First-principles data

VMo3Se7Te [P3m1]; DFT (LDA) (remark: doubtful: the smearing may have much effect on the result); magnetic moment 0.05 μB per atom
Fe3 Sn1 Te2 [P63/mmc]; r²SCAN+rVV10; magnetic moment 1.23 μB per atom
Mg2 Mn1 N4 P1 [Fmm2]; MS-B86bl; magnetic moment 0.00 μB per atom
Re2 Se3 Te1 [P-6m2]; TASK; magnetic moment 0.31 μB per atom
Ga1 Ni1 O6 Sn2 [R3]; DFT-r2SCAN; magnetic moment 0.17 μB per atom
FeCo2Ni [I-4m2], -1.6% biaxial strain in the (001) plane; DFT-r2SCAN; magnetic moment 1.75 μB per atom
Cr1 Li1 S2 [C2/m]; LAK; magnetic moment 0.00 μB per atom
Bi2 Cr2 Ra1 [I4/mmm], ε_biax = +1% in the (110) plane; EV93; magnetic moment 0.00 μB per atom
BaV2SnO6 [P4/mmm]; DFT-PBEsol; magnetic moment 0.05 μB per atom
In1 U1 [P4/mmm]; DFT (LDA) (remark: doubtful); magnetic moment 0.70 μB per atom
Fe1 Ir1 Nb2 [P4/mmm]; PBEsol+SOC (remark: doubtful); magnetic moment 0.28 μB per atom
C1 Ce2 N2 O2 [P-3m1]; PBEsol+SOC; magnetic moment 0.27 μB per atom
Fe5 Si1 [P-62m], ε_biax = -0.5% in the (0001) plane; DFT-PBEsol; magnetic moment 0.73 μB per atom
As2 Ba1 Mn1 O8 [C2/m]; PBE0; magnetic moment 0.25 μB per atom
FeNiAs [P-62m]; WC (remark: not the ground state); magnetic moment 0.48 μB per atom
Al4 Co5 Pb1 [P4/mmm]; DFT-r2SCAN (remark: doubtful); magnetic moment 0.12 μB per atom
As1 Te1 U1 [P4/nmm], ε_biax = +1.5% in the (001) plane; DFT-HSE06; magnetic moment 0.73 μB per atom; vs experimental value: unstrained As1 Te1 U1 (I4/mmm): saturation moment per atom 0.43 μB (magnetization)
BaEu2Cu6Al3 [C2/m], +2.4% biaxial strain in the (010) plane; TM; magnetic moment 1.18 μB per atom
Ca5 Cr1 Se6 [C2/m]; DFT-HSE06; magnetic moment 0.33 μB per atom
Al2 Co1 Ir1 [P4/mmm], ε_biax = +3% in the (001) plane; DFT-HSE06; magnetic moment 0.14 μB per atom
Al3 Co3 Cu1 [R3m]; DFT-r2SCAN; magnetic moment 0.77 μB per atom
Ta2Ag9Ni [P4/mmm]; HISS (remark: doubtful); magnetic moment 0.42 μB per atom
Co3Ir3Al5Ge [Cmm2]; DFT-PBEsol; magnetic moment 0.13 μB per atom
B2 C1 U1 [R-3m]; PBEsol+SOC (remark: doubtful); magnetic moment 0.29 μB per atom